First-principles data

orthorhombic Cd₄PTe₂Br (space group No. 25)
functional: DFT-PBE
lattice constant a: 4.555 Å
lattice constant b: 9.348 Å
lattice constant c: 6.396 Å
density: 4.974 g/cm³
mean distance to the nearest neighbour: 2.657 Å

cubic MnPd (space group No. 221)
functional: LAK
remark: not the ground state
volume: 16.0 Å³ per atom
observed: volume 15.63 Å³/atom (diffraction)

SiO2 (space group P6222)
functional: DFT-r2SCAN
remark: doubtful
hole mass (harmonic mean over directions): 2.777 m_e

wurtzite InSb, (0001) in-plane biaxial strain of -1.6%
functional: DFT-PBE
lattice constant a: 4.606 Å
lattice constant c: 7.761 Å
density: 5.509 g/cm³
mean distance to the nearest neighbour: 2.844 Å
shortest distance from In to its first shell of neighbours: 2.844 Å
longest distance from In to its first shell of neighbours: 2.874 Å
observed: InSb (P63mc): a = 4.571, c = 7.522 Å (nanostructure, X-ray diffraction); unstrained InSb (cubic, F-43m): density 5.78 g/cm³

Cu2InGaSe4 (space group I-4), +0.75% biaxial strain in the (110) plane
functional: DFT-PBE
lattice constant c: 11.66 Å
density: 5.355 g/cm³
mean distance to the nearest neighbour: 2.478 Å
shortest distance from Se to its first shell of neighbours: 2.445 Å
longest distance from Se to its first shell of neighbours: 2.651 Å
strain normal to the (110) plane: -0.597 %

trigonal Cd₆SSe₄Te (space group No. 156)
functional: DFT-PBE
remark: doubtful
elastic constant C44: 11.86 GPa
Poisson's ratio (Hill average): 0.368
longitudinal speed of sound in a polycrystal: 3.374 km/s
transverse speed of sound in a polycrystal: 1.544 km/s
elastic Debye temperature: 166.5 K

monoclinic ordered In₀.₁₂₅Al₀.₈₇₅N (space group No. 6)
functional: PBEsol0
theoretical band gap: 4.46 eV

H2PbFe2As2O10 (space group C2/m)
functional: DFT-PBE
spin polarisation near the Fermi level: -18.51 %
largest spin moment on one atom: 3.859 μB

rhombohedral ordered In₀.₅Al₀.₅Sb (space group No. 160)
functional: DFT-PBE
density: 4.822 g/cm³
mean distance to the nearest neighbour: 2.738 Å
lattice constant a: 4.542 Å
lattice constant c: 22.28 Å
mean distance from the Al site to its 4 nearest neighbours: 2.734 Å

cubic Li₅BiO (space group No. 216)
functional: DFT-PBE
remark: doubtful: it includes the strain energy of another functional's geometry
formation energy: -0.88 eV per atom

In3AlP2N2 (space group Ima2)
functional: DFT (LDA)
remark: doubtful: it includes the strain energy of another functional's geometry
formation energy: -0.33 eV per atom

orthorhombic BaNiSTe (space group No. 25), P = 4 GPa
functional: DFT-PBE
remark: doubtful: the average over energy may be far from the value at the Fermi level itself, and can even change the other way
density of states within about 0.2 eV of the Fermi level: 0.568 states/eV per atom

PaBr4 (space group I41/amd)
functional: DFT-PBEsol
lattice constant a: 8.762 Å
lattice constant c: 7.923 Å
density: 6.012 g/cm³
mean distance to the nearest neighbour: 2.811 Å
observed: a = 8.824, c = 7.957 Å (diffraction), density 5.9 g/cm³ (298 K)

rhombohedral ZrGe₂N₄ (space group No. 160)
functional: DFT-PBEsol
remark: doubtful
lattice constant c: 15.13 Å

tetragonal IrAl₂ (space group No. 123), uniaxially strained by +1.5% along [110]
functional: DFT-PBEsol
mean transverse strain: -0.530 %

tetragonal ordered Sn₀.₅Si₀.₅O₂ (space group No. 82)
functional: DFT-r2SCAN
electron effective mass: 0.58 electron masses

HfZrS4, sheet, +2.4% uniaxial strain along a shortest lattice vector
functional: DFT (LDA)
hole mass (harmonic mean over directions): 0.237 m_e

tetragonal Co₂NiSi₆ (space group No. 139), (001) in-plane biaxial strain of -1%
functional: DFT-PBE
density of states within about 0.2 eV of the Fermi level: 0.238 states/eV per atom

In2AsP (space group P-4m2), +2% uniaxial strain along [001]
functional: DFT-HSE06
theoretical smallest direct gap: 0.560 eV

monoclinic TaVS₅ (space group No. 6), P = 6 GPa
functional: DFT-PBEsol
density of states within about 0.2 eV of the Fermi level: 0.400 states/eV per atom

trigonal ordered Si₀.₅Ge₀.₅ (space group No. 156), uniaxially strained by -0.5% along [11̄00]
functional: Tersoff (force field)
energy relative to the unstrained cell: 0.243 meV/atom
uniaxial stress, positive in tension: -0.727 GPa

CsCl-type ZnTi
functional: DFT-r2SCAN
shear modulus (Hill average): 55.12 GPa
Young's modulus (Hill average): 144.3 GPa
elastic constant C11: 151.6 GPa
elastic constant C12: 113.4 GPa
elastic constant C44: 108.1 GPa
Poisson's ratio (Hill average): 0.309

B3 AlSb, constrained to the GaSb lattice
functional: PBE0
theoretical band gap: 2.37 eV
observed: unstrained AlSb (F-43m): band gap 1.6 eV (300 K)

NbS2, sheet, on the lattice of NbSe2
functional: DFT-PBE
work function: 5.36 eV

NbSeS, sheet, on the lattice of MoSeS
functional: DFT-PBEsol
mean distance to the nearest neighbour: 2.468 Å
height between the outermost atoms: 3.338 Å
mean distance from the Nb site to its 6 nearest neighbours: 2.492 Å

Sb₆SSe₄Te₄, two-dimensional crystal
functional: DFT-PBEsol
remark: doubtful
electron affinity: 4.62 eV

stannite Cu₂ZnGeTe₄
functional: DFT-r2SCAN
theoretical band gap: 0.00 eV

rhombohedral ScNaF₄ (space group No. 166), uniaxially strained by +2.4% along [0001]
functional: DFT-PBEsol
volume: 12.3 Å³ per atom
observed: unstrained ScNaF4 (P31): volume 12.50 Å³/atom (293 K, diffraction)

Hf2W2N5 (space group C2/m), +4.5% biaxial strain in the (001) plane
functional: PET-OMat-S (machine-learned potential)
energy relative to the unstrained cell: 60.22 meV/atom
mean in-plane stress, positive in tension: 17.61 GPa

GaGe (space group I-4m2)
functional: DFT-r2SCAN
volume: 18.4 Å³ per atom

cubic IrCuAl (space group No. 216)
functional: PET-OMat-S (machine-learned potential)
shear modulus (Hill average): 3.16 GPa
Young's modulus (Hill average): 9.42 GPa
elastic constant C11: 161.5 GPa
elastic constant C12: 158.3 GPa
elastic constant C44: 5.02 GPa
Poisson's ratio (Hill average): 0.490

ZrSi2C3 (space group P3m1)
functional: SevenNet-0 (machine-learned potential)
lowest optical phonon at the zone centre (negative if imaginary): 36.36 cm⁻¹